First-principles data

| Compound | Symmetry | measured | Method | Remark | Volume [Å³/atom] |
|---|---|---|---|---|---|
| Ag2CoSc3 | Cmmm | - | PBEsol | - | 17.7 |
| FeLa3C3 | Cmcm | - | PBEsol | - | 17.8 |
| SrMg2Bi2 | C2/m | - | r²SCAN+D4 | - | 31.6 |
| In2TlHg3Y3Mg3 | Imm2 | - | r²SCAN | - | 23.7 |
| GaMoO4 | I4_1/a | - | MACE-MPA-0 (machine-learned potential) | - | 10.3 |
| Co4Fe2SiGe3 | Pmm2 | - | MACE-MPA-0 (machine-learned potential) | - | 12.6 |
| AuCuBa2O4 | P4/mmm | - | PBEsol | - | 16.5 |
| Y2Ag2MgGa2 | C2/m | - | PET-MAD-S 1.6 (machine-learned potential) | - | 21.2 |
| SnAu3In | Pmmn | - | PBEsol | - | 20.6 |
| CoRuHfSc | F-43m | - | MACE-MPA-0 (machine-learned potential) | - | 16.1 |
| Mo3TaC2N2 | P-6m2 | - | PBEsol | - | 10.2 |
| CoCrV4 | P4/mmm | - | PBEsol | - | 12.1 |
| Hf2SiGeO8 | I-4m2 | - | MS2 | - | 11.1 |
| Hf3Si | I4/mmm | - | r²SCAN | - | 19.5 |
| Bi4La4Cs4SeS | Cmmm | - | PBEsol | doubtful: it relaxed to a cell whose proportions differ from the given one's by over 8% | 43.3 |
| MoSr2O4 | Fmmm | - | MACE-MPA-0 (machine-learned potential) | - | 14.8 |
| Ti5Ta | P-62m | - | PBEsol | - | 16.9 |
| ZrSSe | Pnma | - | r²SCAN | - | 19.3 |
| Ti4ZrHfN6 | Cm | - | r²SCAN | - | 10.4 |
| Sr2OPo | P4/nmm | - | PET-MAD-S 1.6+D3(BJ) (machine-learned potential) | - | 27.4 |
| Bi2Ca2TeSe3Br2 | Cm | - | r²SCAN | - | 32.4 |
| RuCaO3 | Cmcm | RuCaO3 (Pnma): volume 11.29 Å³/atom (diffraction) | r²SCAN | - | 11.1 |
| Co2LaBaO5 | P4/mmm | - | SevenNet-l3i5 (machine-learned potential) | - | 13.7 |
| Hg3CdSn4Se8 | R3m | - | rev-vdW-DF2 | - | 30.6 |